Computed values

crystal; symmetry; case; method; result; experimental value
orthorhombic Al4PAsSb2; Ama2; -; DFT (LDA); harmonic mean of the directional hole effective masses 0.232 m₀; -
ScNbH2; Pmmm; +0.8% uniaxial strain along [100]; DFT-PBEsol; softest optical mode frequency at q = 0 (negative if unstable) 140.1 1/cm; -
Rb2AuInBr6; Fm-3m; -; DFT (LDA); heat of formation -1.38 eV per atom; -
cubic niobium nitride; -; constrained to the ZrN lattice; DFT-PBE; "density of electronic states g(E) within roughly 0.2 eV on either side of the Fermi level 0.600 states/eV per atom; mean Fermi velocity ⟨vF⟩ 7.140 10⁵ m/s; modulus of rigidity (Hill average) 82.87 GPa; Young's modulus E in the Hill approximation 214.7 GPa; stiffness matrix element C11 337.7 GPa; stiffness matrix element C12 93.77 GPa"; unstrained NbN (Fm-3m): shear modulus = 165 GPa (Voigt average of elastic constants measured by neutron scattering), Young's modulus = 400 GPa (sound velocity), C11 = 608 GPa (295 K, neutron scattering), C12 = 134 GPa (295 K, neutron scattering)